Simulation summary

| Compound | Space group | Case | experiment | Theory | Remark | Highest Γ-point phonon frequency [cm⁻¹] |
|---|---|---|---|---|---|---|
| BeCu2SnTe4 | I-4 | -1.6% uniaxial strain along [100] | - | r2SCAN | without LO-TO splitting | 424 |
| CsIn4Cl5 | I4/m | - | - | PET-OMAD-S (machine-learned potential) | without LO-TO splitting | 169 |
| NiAs-type NbS | P63/mmc, hexagonal | -2% uniaxial strain along [1-100] | - | HISS | without LO-TO splitting | 403 |
| CO2 | Pa-3 | at 6 GPa | CO2 (alpha-CO2 (cubic), Pa-3): highest zone-centre phonon = 2344 cm⁻¹ (film, 65 K, infrared transmission spectroscopy) | LDA | without LO-TO splitting | 2490 |
| GaPd3Ba2 | Pmm2, orthorhombic | - | - | MACE-MPA-0 (machine-learned potential) | without LO-TO splitting | 181 |
| SnMoW | I4/mmm, tetragonal | at 3 GPa | - | r2SCAN | without LO-TO splitting | 263 |
| Ti2LaKO6 | C2/m, monoclinic | - | - | r2SCAN | without LO-TO splitting | 834 |
| ZnBa4 | I4/m, tetragonal | - | - | r2SCAN | without LO-TO splitting | 97 |
| AgLiTe | Cmme, orthorhombic | - | - | MACE-MPA-0 (machine-learned potential) | without LO-TO splitting | 311 |
| YLi2NaAs2 | P-3m1, trigonal | - | - | PBEsol | without LO-TO splitting | 414 |
| Hf3PtSe6Te2 | P2/m | - | - | r2SCAN+D3(BJ) | without LO-TO splitting | 225 |
| Zn6CdPd2 | P-62m, hexagonal | - | - | PBEsol | without LO-TO splitting | 202 |
| InS | Pnnm | +1% biaxial strain in the (100) plane, other dimensions held | unstrained InS (Pnnm): highest zone-centre phonon = 317.6 cm⁻¹ (single crystal, 300 K, Raman scattering) | r2SCAN | without LO-TO splitting | 333 |
| Ag7Ir | Fm-3m, cubic | -1.5% biaxial strain in the (001) plane | - | HSE06 | without LO-TO splitting | 183 |
| Mg2Ca2AsSe2Cl | Imm2, orthorhombic | - | - | PBEsol | without LO-TO splitting | 274 |
| NiCo3Mo2 | P-6m2, hexagonal | - | - | EAM (force field) | without LO-TO splitting | 278 |